[r2SCAN] Pb (space group Fm-3m, cubic): unit-cell edge length a = 4.995 Å [expt.: a = 4.95 Å (fcc (A1), 293 K, 99.99% purity, X-ray diffraction)]
[r2SCANh] tetragonal rutile SnO2: static dielectric constant κ = 11 [expt.: static permittivity = 14 (cassiterite, natural mineral grains)]
[LDA] tetragonal PbTiO3 (space group P4mm, tetragonal): unit-cell edge length a = 3.855 Å, unit-cell parameter c = 4.054 Å [expt.: a = 3.904, c = 4.151 Å (tetragonal)]
[r2SCAN] hexagonal InN: calculated electronic band gap = 0.1 eV [expt.: band gap = 0.67 eV (direct)]
[vdW-DF3-opt2] chalcopyrite CdGeAs2 (space group I-42d, tetragonal): second-order elastic constant C33 = 73.2 GPa, second-order elastic constant C44 = 37.1 GPa, second-order elastic constant C66 = 35.7 GPa [expt.: C33 = 83.4 GPa (chalcopyrite, single crystal, 290 K, ultrasonic wave velocity), C44 = 42.1 GPa (tetragonal, single crystal, 298 K), C66 = 40.8 GPa (tetragonal, single crystal, 298 K)]
[MS2] TlCr5Se8 (space group C2/m): calculated electronic band gap = 1.1 eV
[G0W0@r2SCAN, plus r2SCAN's shift by spin-orbit coupling] orthorhombic BaZn2As2, at the r2SCAN geometry: calculated electronic band gap = 0.9 eV [expt.: BaZn2As2 (tetragonal ThCr2Si2-type (beta), I4/mmm): band gap = 0.23 eV (ceramic, four-probe dc conductivity)]
[r2SCAN+rVV10] alpha-ZrW2O8: aggregate shear modulus = 31.2 GPa, isotropic Young's modulus = 84.7 GPa, ν (polycrystalline) = 0.360, second-order elastic constant C11 = 156 GPa, second-order elastic constant C12 = 73.0 GPa, second-order elastic constant C13 = 73.0 GPa [expt.: C11 = 161.8 GPa (0 K, resonant ultrasound), C12 = 75.5 GPa (0 K, resonant ultrasound)]
[vdW-DF-cx] KB6 (space group Pm-3m, cubic): atomic volume = 11 Å³ per atom
[r2SCAN+D4] weissbergite (TlSbS2) (space group P-1, triclinic): atomic volume = 28 Å³ per atom [expt.: volume = 26.66 Å³/atom (diffraction)]
[HSE06] half-Heusler TiPtSn: unit-cell edge length a = 6.167 Å [expt.: a = 6.16 Å (diffraction)]
[r2SCAN+D4] cubic ScF3: bulk modulus K = 100 GPa [expt.: bulk modulus = 60 GPa (powder, high-pressure diffraction in silicone oil)]
[PBE+D3] 1T-TiTe2 (space group P-3m1): unit-cell edge length a = 3.697 Å, unit-cell parameter c = 6.384 Å [expt.: a = 3.764 Å (CdI2 type, X-ray diffraction)]
[RPBE] MgNb2O6 (space group Pbcn, orthorhombic): ion-clamped dielectric constant = 4.78
[r2SCAN-L] CrCl2 (space group Pnnm, orthorhombic): atomic volume = 23 Å³ per atom [expt.: volume = 22.88 Å³/atom (diffraction)]
[PBE+U] double perovskite Ca3WO6: unit-cell edge length a = 5.578 Å, b-axis lattice constant = 5.852 Å, unit-cell parameter c = 9.801 Å, ∠(a, c) = 124.45 ° [expt.: a = 5.546, b = 5.809 Å (powder X-ray diffraction, on the paper's own axes)]
[revTPSS] B2 MgAg: unit-cell edge length a = 3.291 Å [expt.: a = 3.287 Å (CsCl type (B2))]
[revPBE+D3] lime (CaO): highest zone-center phonon frequency with LO-TO splitting = 558 1/cm, LO phonon frequency at Γ = 558 1/cm [expt.: zone-centre LO phonon = 577 cm⁻¹]
[r2SCANh] γ′-Fe4N (space group Pm-3m): site-resolved spin magnetic moment of Fe = 3.21 μB [expt.: ordered moment = 2.98 μB (E2_1 cubic, for Fe, 1a site)]
[B3LYP] orthoferrite TmFeO3 (remark: 4f levels left out): calculated electronic band gap = 3.5 eV
[PBEsol] Mg2Pb (space group Fm-3m, cubic): bulk modulus K = 39 GPa [expt.: bulk modulus = 38.6 GPa]
[r2SCAN0] Bi4Si3O12 (space group I-43d, cubic): ion-clamped dielectric constant = 3.57
[r2SCAN] tetragonal KN3, based on the r²SCAN-rVV10 crystal structure (remark: of the electrons alone, at long wavelengths): index of refraction = 1.59, birefringence Δn = 0.227 [expt.: size of the birefringence = 0.14 (at 589 nm, approximate value)]
[revTPSS] naquite (FeSi): site-resolved spin magnetic moment of Fe = 0.00 μB